PbBi₂Te₄, sheet; DFT-PBEsol; lattice constant a: 4.402 angstrom; mean nearest-neighbour distance: 3.112 angstrom; z_max − z_min of the atomic positions: 11.26 angstrom
hexagonal Mn₂SSe (P6̄m2, hexagonal); DFT-PBEsol; volume per atom: 16 Å³ per atom
SnSSe, sheet; r2SCAN+rVV10; theoretical energy gap: 1.2 eV
orthorhombic Ta₂Nb₂C₂TeS (Pmm2, orthorhombic), ε_[010] = +1%, uniaxial; DFT-PBE; maximum distance from C to its first-shell neighbors: 2.382 angstrom; mean strain normal to the load axis: -0.328 %
wurtzite SiC, (101̄0) biaxial strain, ε = +1.2%; DFT-PBE; theoretical energy gap: 2.2 eV [lab value: unstrained SiC (2H, P63mc): band gap 3.3 eV (indirect)]
tetragonal WReO₆ (P4/mmm, tetragonal); PET-OMAD-S (machine-learned potential) (remark: without LO-TO splitting); highest-frequency Γ mode without LO–TO splitting: 982 cm⁻¹
WC-type NbN; DFT-PBE; N(E) within ~0.2 eV of E_F: 0.114 states/eV per atom; energy difference ΔE vs. the rock salt (B1) structure: -174.2 meV/atom
tetragonal IrCoAl₄ (P4/mmm, tetragonal); DFT-PBEsol; softest optical mode frequency at q = 0 (negative if unstable): 128.0 cm⁻¹
monoclinic InGa₄Al₃N₈ (Cm, monoclinic), uniaxial strain ∥ [001]: +3%, transverse dimensions constant; DFT-PBEsol; theoretical energy gap: 1.5 eV
tetragonal CoPdGe (P4/nmm, tetragonal), in the unit cell of TiPdGe; AM05; magnetic moment: 0.2 μB/atom
rhombohedral InAlPSb (R3m, rhombohedral), (0001) biaxial strain, ε = -2%; DFT (LDA); N(E) within ~0.2 eV of E_F: 0.130 states/eV per atom; ΔE vs. the undeformed cell: 7.511 meV/atom; mean in-plane stress σ_∥ (positive = tensile): -2.204 GPa
tetragonal AlVO₄ (I4₁/a, tetragonal); MS2; theoretical energy gap: 2.1 eV
monoclinic WMoS₄ (Pm, monoclinic), (001) biaxial strain, ε = +0.5%; PBE+D3(BJ); maximum distance from S to its first-shell neighbors: 2.411 angstrom; out-of-plane strain normal to (001): -0.254 %
tetragonal TaIrCo₂ (P4/mmm, tetragonal); SevenNet-0 (machine-learned potential); Voigt–Reuss–Hill shear modulus: 61.03 GPa; Young's modulus E in the Hill approximation: 168.1 GPa; C11: 336.6 GPa; C12: 232.5 GPa; C13: 178.8 GPa; C33: 249.8 GPa
tetragonal HgSnSTe (P4/mmm, tetragonal), at 1.5 gigapascals; DFT-PBE; lattice constant a: 4.115 angstrom; unit-cell parameter c: 6.271 angstrom; crystal density: 7.490 g/cc; mean nearest-neighbour distance: 2.910 angstrom
trigonal Cu₂ZnSnO₄ (P3̄m1, trigonal), at 8 gigapascals; DFT-r2SCAN; N(E) within ~0.2 eV of E_F: 0.324 states/eV per atom; electron spin polarization in an energy window around E_F: -66.47 %; max. atomic spin moment m_s: 0.180 Bohr magnetons
In₂SeS, sheet; HSE03 (remark: doubtful); IP: 6.6 eV
Zr₃S₅Te, sheet; PBE+SOC; CBM depth below vacuum: 5.0 eV
orthorhombic RuOS (Pmn2₁, orthorhombic), (001) biaxial strain, ε = -0.8%; DFT-PBEsol; ΔE vs. the undeformed cell: 2.037 meV/atom; mean in-plane stress σ_∥ (positive = tensile): -3.273 GPa
tetragonal CsPbF₃ (I4/mcm, tetragonal); DFT-PBEsol (remark: doubtful: it includes the strain energy of another functional's geometry); relative energy vs. the Pm3̄m polymorph: -6.64 meV/atom
hexagonal Ta₃Nb₂VN₆ (P6̄, hexagonal), ε_[0001] = +1%, uniaxial; DFT-PBEsol; N(E) within ~0.4 eV of E_F: 0.169 states/eV per atom; ΔE vs. the undeformed cell: 2.041 meV/atom; applied uniaxial stress (σ > 0 for tension): 5.831 GPa
cubic NiGe (Pm3̄m, cubic); SevenNet-l3i5 (machine-learned potential); C11: 141.9 GPa; C12: 147.8 GPa; C44: 27.65 GPa
orthorhombic SiGe (Pmma, orthorhombic), ε_[001] = +3.6%, uniaxial; GFN1-xTB (tight binding) (remark: without LO-TO splitting); highest-frequency Γ mode without LO–TO splitting: 417 cm⁻¹ [lab value: Si0.5Ge0.5 (diamond-type random alloy, Fd-3m): highest zone-centre phonon 490 cm⁻¹ (film, 300 K, Raman scattering)]
LiBaLaHf3O9 (P3m1); DFT-PBE (remark: doubtful); effective mass of electrons: 1.60 m_0
Ba2SrHf3O9 (P4/mmm); MACE-MPA-0 (machine-learned potential); Voigt–Reuss–Hill shear modulus: 97.21 GPa; Young's modulus E in the Hill approximation: 242.7 GPa; Poisson's ratio from the Hill-averaged bulk and shear moduli: 0.248; polycrystalline longitudinal elastic wave velocity v_l: 6.073 km/s; v_t (polycrystal): 3.513 km/s; Debye temperature (elastic): 474.6 K
hexagonal HfZrN₂ (P6̄m2, hexagonal); DFT-PBEsol; volume per atom: 12 Å³ per atom
V2NbN3 (P-6), +0.75% biaxial strain in the (0001) plane; DFT-r2SCAN; volume per atom: 10 Å³ per atom
hexagonal Hf₃Si₃N₈ (P6̄, hexagonal), in the unit cell of Ge₃Si₃N₈; DFT-PBE; mean nearest-neighbour distance: 1.785 angstrom; mean bond length between the Hf site and its 4 nearest neighbours: 2.018 angstrom
ilmenite-type MgSnO3 (R-3), R-3 order with 25% unlike pairs; DFT-PBEsol; volume per atom: 11 Å³ per atom
tetragonal TiVO₄ (I4̄m2, tetragonal), initial space group I4̄m2; DFT-r2SCAN; N(E) within ~0.2 eV of E_F: 0.546 states/eV per atom; electron spin polarization in an energy window around E_F: 99.99 %; max. atomic spin moment m_s: 0.857 Bohr magnetons
orthorhombic NbW₃O₈ (Cmmm, orthorhombic), ε_[001] = +1.5%, uniaxial; DFT-PBEsol; theoretical energy gap: 0.0 eV
LiInIr4O8 (F-43m), +2% biaxial strain in the (001) plane; DFT-PBE; N(E) within ~0.4 eV of E_F: 0.352 states/eV per atom; ΔE vs. the undeformed cell: 4.455 meV/atom; mean in-plane stress σ_∥ (positive = tensile): 2.880 GPa